Task: estimate the LDA result for tetragonal In4NP2Sb in P-4m2, #115.
Answer: lowest optical phonon at the zone centre (negative if imaginary) 35.37 cm⁻¹

Q: What does r2SCAN give for Cu2GeS3 in Cmc21?
A: The lowest optical phonon at the zone centre (negative if imaginary) is 64.41 cm⁻¹, the mean lattice thermal conductivity at 300 K is 7.172 W/(m K) and the mean lattice thermal conductivity at 300 K with a single isotope of each element is 7.226 W/(m K).
As measured, Cu2GeS3 (high-temperature modification, F-43m) has a thermal conductivity of 1.2 W/(m K) (sample with excess chalcogen).

Q: What does MACE-MPA-0 (machine-learned potential) give for Y2AgGa in P4/mmm?
A: The bulk modulus is 67 GPa.

Task: estimate the HSE06 result for cubic Rb2CsAs in Fm-3m, #225.
Answer: lattice constant a 8.614 Å, density 3.936 g/cm³ and mean distance to the nearest neighbour 3.730 Å

Q: What does r2SCAN give for monoclinic ordered NaInTe0.5Se1.5 in C2, #5 (on the lattice of Ag2In2TeSe3)?
A: The mean distance to the nearest neighbour is 2.629 Å and the mean distance from the Na site to its 4 nearest neighbours is 2.791 Å.

Task: estimate the PBEsol result for SnGeSeTe in P4mm (at 4.5 GPa) (remark: without LO-TO splitting).
Answer: top optical phonon 151 cm-1

Q: What does PET-OMat-S (machine-learned potential) give for tetragonal Zn3Zr2Hf in P4/mmm, #123?
A: The energy of formation is -0.3 eV/atom.

Q: What does SCAN+rVV10 give for tetragonal ordered CaMgSn0.25Ge0.75 in I4mm, #107?
A: The computed band gap is 0.2 eV.

Q: What does r²SCAN+rVV10 give for rhombohedral SnCoF6 in R-3, #148?
A: The volume is 13 Å³/atom.
Experiment gives it a volume of 13.65 Å³/atom (diffraction).

Q: What does PET-OMAD-S (machine-learned potential) give for tetragonal MoTa4 in I4/m, #87?
A: The volume is 17 Å³/atom.

Q: What does HSE06 give for SrHgSn in P63mc (-1% uniaxial strain along [0001])?
A: The volume is 29 Å³/atom.

Q: What does PBEsol give for orthorhombic Zn2InBaGe in Imm2, #44?
A: The energy of formation is -0.4 eV/atom.